First-principles data

chalcopyrite silver gallium sulfide (110), 6.0 Å film by PBE+D3(BJ) → electron affinity 3.76 eV
TiAl in P-6m2, (11-20) surface, 7.1 Å film by PBE → density of states N(E) averaged over approximately E_F ± 0.2 eV 0.889 states/eV per atom
rhombohedral graphite (C) in R-3m, neutral C vacancy, under -0.75% of biaxial strain in the (0001) plane, 32-atom cell by rev-vdW-DF2 (remark: doubtful) → total magnetization of the cell 0.445 Bohr magnetons, largest local spin magnetic moment μ_spin 0.089 Bohr magnetons
monoclinic Pb5Se4Te (100) in C2/m, monoclinic, 12.6 Å film by optB86b-vdW → calculated band-gap energy 0.66 eV
rhombohedral nickel monoaluminide in R-3m, rhombohedral, Pd-for-Ni substitution (Pd_{Ni}), under +1.6% of biaxial strain in the (0001) plane ({111} on the underlying cubic axes), 1 in 16 by PBE → substitutional energy -0.55 eV
GaInSeS, ultrathin sheet by HSE06 (remark: doubtful) → electron affinity 4.01 eV
BaSrBi in Imm2, (010) surface, 10.4 Å film by PBE+D3 (remark: doubtful: it includes the strain energy of another functional's geometry) → surface formation energy 0.52 J m⁻²
orthorhombic Mo5Nb (010) in Cmmm, orthorhombic, 4.5 Å film by PBEsol → mean distance to the closest neighbouring atom 2.535 Å, geometric slab thickness excluding atomic radii 2.423 Å, minimum interatomic distance 2.473 Å
hexagonal tungsten mononitride in P63mc, hexagonal by MACE-MPA-0 (machine-learned potential) → V/N 12.0 Å3/atom; vs experiment: WN (P-6m2): volume = 10.23 Å³/atom (diffraction)
orthorhombic potassium zirconate in Pnma, orthorhombic, neutral He interstitial defect (He_{i}), 24-atom cell, from the pure elements by PBEsol → formation energy E_f 0.65 eV
hexagonal Mn2SbBi in P-6m2, hexagonal by PW91 → total magnetic moment per atom 1.70 μB/atom
monoclinic In5As2Sb3 in Cm, monoclinic, neutral vacant In site (Va_{In}) (site 5 of 5), 30-atom cell, from the pure elements by LDA (remark: doubtful: it includes the strain energy of another functional's geometry) → formation energy E_f 2.87 eV
2H-silicon carbide (10-10) in P63mc, hexagonal, 5.4 Å film, hydrogen-capped by PBE → electron affinity 1.63 eV
orthorhombic AlGa2As3 in Imm2, orthorhombic by r2SCAN+D3(BJ) (remark: doubtful: it includes the strain energy of another functional's geometry) → ΔE_f -0.49 eV atom⁻¹
cubic YGa3N4 in P-43m, cubic, Co-for-Y substitution (Co_{Y}), 1 in 4 by rVV10 → total magnetization of the cell 2 Bohr magnetons, largest local spin magnetic moment μ_spin 1.613 Bohr magnetons
GeSiO4 in C2 by rigid-ion Morse (force field) → V/N 16.3 Å3/atom
monoclinic Ta2HfC3 in C2/m, monoclinic, vanadium-for-Ta substitution, 1 in 10 by r2SCAN → substitutional energy 0.81 eV
SnSiGe2 in R3m, (11-20) surface, 4.1 Å film, hydrogen-capped by PBE (remark: doubtful: it includes the strain energy of another functional's geometry) → surface formation energy with respect to the bulk and H2 molecules 0.237 J m⁻²
orthorhombic FeZrHf2Sc3Te2 in Amm2, orthorhombic by PBEsol → calculated band-gap energy 0.00 eV
tetragonal Ni3PtFe2 (110) in P4/mmm, tetragonal, 5.4 Å film by WC → density of states N(E) averaged over approximately E_F ± 0.2 eV 1.214 states/eV per atom, degree of spin polarisation around E_F -50.31 %, largest local spin magnetic moment μ_spin 3.089 Bohr magnetons
monoclinic Al3Cu in C2/m, monoclinic, Ge-for-Al substitution (Ge_{Al}) (next to 9 Al and 3 Cu), 1 in 27 by SCAN (remark: doubtful: it includes the strain energy of another functional's geometry) → substitutional energy 0.46 eV
cubic boron nitride (110) in F-43m, cubic, 7.6 Å film by PBEsol → valence band maximum below the vacuum level 6.63 eV
rhombohedral GeSb2Se4 in R3m, rhombohedral, ultrathin sheet, 1 layer by r2SCAN+rVV10 (remark: doubtful: it includes the strain energy of another functional's geometry) → ΔE_f -0.19 eV atom⁻¹
ZrGeSi4N8 in Pm by PBEsol (remark: doubtful: the cell and its end members may not have kept one structure) → energy of mixing ΔE_mix (reference states: GeSi2N4 and ZrSi2N4, both in space group P21/m) 33.41 meV atom⁻¹
tetragonal Cu2Co (001) in I4/mmm, tetragonal, 22.5 Å film by WC → total magnetic moment per atom 0.54 μB/atom
Co8GeSi7 in R3 by PBE → calculated energy separation between the highest filled and lowest empty states 0.000 eV
Pd2PtCo3O6 in C2/m, (100) surface, 14.7 Å film by PBE (remark: doubtful: it includes the strain energy of another functional's geometry) → surface formation energy 1.59 J m⁻²
orthorhombic Ge2N2O (010) in Cmc21, orthorhombic, 11.6 Å film by HSE06@PBE → valence band maximum below the vacuum level 7.51 eV
trigonal WNbS2Se2 in P3m1, trigonal, Bi-for-W substitution (Bi_{W}), 1 in 4 by rSCAN → density of states N(E) averaged over approximately E_F ± 0.4 eV 0.505 states/eV per atom
monoclinic Mg2Ge3O8 (100) in C2/m, monoclinic, 4.9 Å film by PBEsol → surface formation energy 0.88 J m⁻²
hexagonal Pb3Ga in P63/mmc, hexagonal, neutral Pb-on-Ga antisite (Pb_{Ga}), 24-atom cell by PBE → average outward displacement of the defect's nearest neighbors 0.055 Å, maximum change in position of a host atom 0.063 Å
B2 WTa (110), 6.9 Å film by r2SCAN (remark: doubtful: it includes the strain energy of another functional's geometry) → surface formation energy 3.16 J m⁻²